DFT results

L12 Pt3Ga was studied in DFT (r2SCAN), where its volume per atom equals 15.0 Å3/atom. In the lab, Pt3Ga (P4/mbm) shows a volume of 14.76 Å³/atom (diffraction).

Within DFT-PBEsol, germanium diselenide (Pbcn) is found to have a DOS within ~0.4 eV of E_F of 0.173 states/eV per atom.

Within DFT-PBEsol, Y9Al3SO2 (P-3m1) is found to have a volume per atom of 22.2 Å3/atom.

PdNi7Ge4 (P-3m1) was studied in r2SCAN+rVV10, where its volume per atom equals 11.8 Å3/atom.

Within SevenNet-l3i5 (machine-learned potential), NbRh2 (P63/mmc) is found to have a lowest zone-centre optic mode frequency (negative when imaginary) of -102.5 cm⁻¹.

MgZr2Pt9 (P4/mmm) (+2% biaxial strain in the (110) plane) was studied in HSEsol, where its DOS within ~0.4 eV of E_F equals 0.430 states/eV per atom, its E_strained − E_unstrained equals 16.55 meV per atom and its average in-plane normal stress (+ tensile, − compressive) equals 8.308 GPa.

GeCrF6 (R-3) was studied in DFT (r2SCAN), where its magnetization M equals 0.50 μ_B/atom.

Within hybrid DFT (HSE06), MgTa2O6 (P42/mnm) (+1.5% uniaxial strain along [110]) is found to have a calculated E_g of 4.42 eV. Experiment gives unstrained MgTa2O6 (P42/mnm) a band gap of 4.28 eV (absorption edge in optical transmission).

BaLi2GeS4 (I-42m) was studied in hybrid DFT (HSE06), where its calculated lowest direct bandgap equals 3.283 eV and its direction-averaged hole mass m_h (harmonic mean) equals 0.931 m0. When BaLi2GeS4 (I-42m) is measured, the band gap is 3.66 eV (tetragonal).

Y3SiN (Cmcm) was studied in DFT (r2SCAN), where its lattice parameter a equals 3.718 Å, its b-axis lattice constant equals 12.19 Å, its lattice parameter c equals 9.270 Å, its mass per unit volume equals 4.883 g/cm³, its average nearest-neighbor distance equals 2.545 Å and its min. Y–1NN distance equals 2.425 Å.

Cu2GeAs2 (I-42d) was studied in DFT (r2SCAN), where its mass per unit volume equals 6.243 g/cm³, its average nearest-neighbor distance equals 2.400 Å, its lattice parameter a equals 6.700 Å, its lattice parameter c equals 8.284 Å and its mean bond length between the As site and its 5 nearest neighbours equals 2.415 Å.

MgBeSnPbP4 (Aem2) was studied in SCAN (remark: doubtful: it includes the strain energy of another functional's geometry), where its ΔH_f equals -0.18 eV atom⁻¹.

barium aluminum niobate (Fm-3m) (under biaxial strain of +1% in the (111) plane) was studied in hybrid DFT (HSE06) (remark: doubtful: the result may have an error that comes from the set-up or the analysis), where its direction-averaged hole mass m_h (harmonic mean) equals 1.278 m0.

Within vdW-DF-C09, C5H5Br2N (Pca2_1) (P = 6 GPa) (remark: doubtful: the cell isn't fully relaxed) is found to have a volume per atom of 10.2 Å3/atom. In the lab, C5H5Br2N (Pca21) at ambient pressure shows a volume of 13.58 Å³/atom (297 K, diffraction).

Within DFT-PBEsol, TaCo4Ge5 (P4/mmm) is found to have a lowest zone-centre optic mode frequency (negative when imaginary) of 42.55 cm⁻¹.

NbRu5Al4 (P4/mmm) (at 3 GPa) was studied in MS-B86bl, where its volume per atom equals 13.7 Å3/atom.

Within DFT (r2SCAN), Y8CoAg2 (C2/m) (-0.75% strain applied along the [001] axis) is found to have a first-shell Ag bond distance (max.) of 3.409 Å and an average lateral strain of 0.274 %.

AGSe (P-4m2) was studied in SevenNet-0 (machine-learned potential), where its volume per atom equals 25.8 Å3/atom. Experiment gives AgGaSe2 (I-42d) a volume of 24.42 Å³/atom (diffraction).

Within rVV10, C16H4Cl4P4 (P-1) is found to have a volume per atom of 14.5 Å3/atom.

Within DFT (r2SCAN), PdSn3 (Cmce) (+3% biaxial strain in the (100) plane, other dimensions held) is found to have a DOS within ~0.4 eV of E_F of 0.371 states/eV per atom and an average in-plane normal stress (+ tensile, − compressive) of 4.711 GPa.

Pd7Sn3 (C2/m) was studied in PET-OMat-S (machine-learned potential), where its lowest zone-centre optic mode frequency (negative when imaginary) equals 56.22 cm⁻¹.

Sr2GePtO6 (Fm-3m) was studied in DFT (r2SCAN), where its reflectance (589 nm) equals 18.48 %, its 589 nm refractive index equals 2.486, its extinction coefficient at 589 nm equals 0.214, its 193 nm refractive index equals 1.609 and its extinction coefficient at 193 nm equals 0.775.

Within DFT-PBEsol, LaV2 (P6/mmm) (remark: not the ground state; doubtful) is found to have a mass per unit volume of 6.726 g/cm³, an average nearest-neighbor distance of 2.698 Å, a lattice parameter a of 4.326 Å, a lattice parameter c of 3.669 Å and a mean bond length between the La site and its 2 nearest neighbours of 3.099 Å.

Within PET-OMAD-S (machine-learned potential), BaPbAu2As2 (P-3m1) (+0.8% biaxial strain in the (11-20) plane) is found to have a volume per atom of 25.0 Å3/atom.